Computed values

1. KB3S5 (space group #1), uniaxial strain ∥ [010]: -1.2%: HSE volume 21.3 Å^3/atom
2. W2IrCo (space group #123): BEEF-vdW volume 14.3 Å^3/atom
3. LaSe2 (space group Immm): MACE-MPA-0 (machine-learned potential) volume 29.6 Å^3/atom
4. Ge4S7O (space group P1): LDA volume 20.8 Å^3/atom
5. Ca3InPd4 (space group #229): r²SCAN volume 20.1 Å^3/atom
6. Y3AlHf2N4 (space group Cm): rVV10 volume 15.9 Å^3/atom
7. scheelite-type calcium molybdate (space group #88): vdW-DF2 volume 13.9 Å^3/atom [experiment: volume 12.98 Å³/atom (diffraction)]
8. CdZnSn2As4 (space group #82), at a pressure of 4.5 GPa: HSE volume 25.2 Å^3/atom
9. HfZrSnC (space group #187): GGA-PBEsol volume 17.3 Å^3/atom
10. Sc2InN3 (space group #164), -2.4% isotropic strain within the (0001) plane: r²SCAN volume 11.4 Å^3/atom
11. ordered Ga0.25Al0.75N (space group #215), +0.75% isotropic strain within the (001) plane: vdW-DF2 volume 11.4 Å^3/atom
12. Ga4AlAs2N3 (space group P1): r²SCAN volume 14.9 Å^3/atom
13. Tl2SrPb2Se4 (space group #12): r²SCAN volume 32.8 Å^3/atom
14. SrPdAuSi2 (space group #119), uniaxial strain ∥ [110]: -1.2%: GGA-PBEsol volume 18.6 Å^3/atom
15. TaMoNiPt (space group #47): HSE volume 14.5 Å^3/atom
16. Sn2SiC (space group #156), uniaxial strain ∥ [0001]: +2%: mBEEF volume 21.8 Å^3/atom
17. V2Al (space group #63), at a pressure of 9 GPa: r2SCAN-L volume 13.2 Å^3/atom
18. ScRu2RhB2 (space group #65): r²SCAN volume 12.5 Å^3/atom
19. Al6P2As3Sb (space group #25): r2SCAN+rVV10 volume 22.9 Å^3/atom
20. Ca2Rh3Cu (space group #166): r2SCAN+rVV10 volume 17.0 Å^3/atom
21. Al2Ge2Se3S (space group #42): GGA-PBEsol volume 21.9 Å^3/atom
22. MgCdSe2 (space group P-4m2), -2.4% biaxial strain in the (001) plane: TM volume 26.8 Å^3/atom
23. In3BSb4 (space group #121): HSE volume 29.8 Å^3/atom
24. CdScSe2 (space group #123): r²SCAN volume 22.2 Å^3/atom